DFT results

Task: estimate the evGW@r2SCAN result for Na$_{4}$BaP$_{2}$ (space group R$\bar{3}$m).
Answer: computed band gap 1.8 eV

As measured, Li3PO4 (γ, Pnma) has a band gap of 8.0 eV (single crystal).
Task: estimate the HSE06 hybrid DFT result for lithium phosphate (space group P$\bar{4}$3m).
Answer: computed band gap 7.0 eV

Task: estimate the r2SCAN meta-GGA result for Ga$_{2}$S$_{2}$Te (space group I4$_{1}$md) (+1.5% (110) biaxial strain).
Answer: strain-induced change in total energy 2.064 meV/atom and average of the two in-plane principal stresses (tension taken as positive) 0.829 GPa

Task: estimate the r2SCAN meta-GGA result for Na2AgPO4 (space group I-42m).
Answer: conduction-band effective mass 0.47 mₑ

Task: estimate the r2SCAN meta-GGA result for IrRu$_{3}$ (space group Pm$\bar{3}$m).
Answer: mean atomic volume 14 Å³ per atom

Q: What does HISS give for TlErTe$_{2}$ (space group R$\bar{3}$m) (remark: not the ground state; doubtful: the run may have ended in a false, metastable or unconverged electronic or spin state)?
A: The computed band gap is 0.0 eV.

Task: estimate the PET-MAD-S 1.6 (machine-learned potential) result for TaNbRu (space group I4mm) (remark: without LO-TO splitting).
Answer: top zone-centre optical mode 254 1/cm

Task: estimate the DFT (PBEsol) result for In$_{2}$GaSb$_{3}$ (space group Cmc2$_{1}$).
Answer: lowest zone-centre optic mode frequency (negative when imaginary) 27.45 1/cm, average lattice thermal conductivity at 300 K 7.227 W m⁻¹ K⁻¹ and lattice thermal conductivity (κ$_{xx}$ + κ$_{yy}$ + κ$_{zz}$)/3 at 300 K with one isotope per element 7.263 W m⁻¹ K⁻¹

Q: What does DFT (PBEsol) give for InAl$_{5}$As$_{3}$P$_{3}$ (space group P3m1) (-3% (0001) biaxial strain)?
A: The mean atomic volume is 21 Å³ per atom.

When GaS (3R rhombohedral R-3m) is measured, the highest zone-centre phonon is 362 cm⁻¹ (film, Raman).
Q: What does rVV10 give for GaS (space group R-3m) (+1.5% shear strain between [11-20] and [0001]) (remark: without LO-TO splitting)?
A: The top zone-centre optical mode is 343 1/cm.

Q: What does HSE06 hybrid DFT give for TaMoC$_{2}$ (space group P$\bar{6}$) (remark: doubtful: it includes the strain energy of another functional's geometry)?
A: The heat of formation is 0.0 eV per atom.

Q: What does SevenNet-0 (machine-learned potential) give for K$_{2}$AlInO$_{4}$ (space group P2/m)?
A: The heat of formation is -1.9 eV per atom.

Task: estimate the DFT (PBEsol) result for CdZn$_{2}$S$_{3}$ (space group P31m).
Answer: computed minimum direct band gap 1.604 eV

Q: What does r2SCAN+D3(BJ) give for Sn2S3Te (space group Pm)?
A: The lowest zone-centre optic mode frequency (negative when imaginary) is 65.38 1/cm.

Task: estimate the BEEF-vdW result for Cs$_{2}$KMoBr$_{3}$F$_{3}$ (space group Fmm2).
Answer: computed band gap 1.3 eV

Task: estimate the r2SCAN-L result for Hf$_{2}$TiAg (space group P4/mmm).
Answer: N(E) within ~0.2 eV of E$_{F}$ 0.919 states/eV per atom and average v$_{F}$ 2.484 10⁵ m/s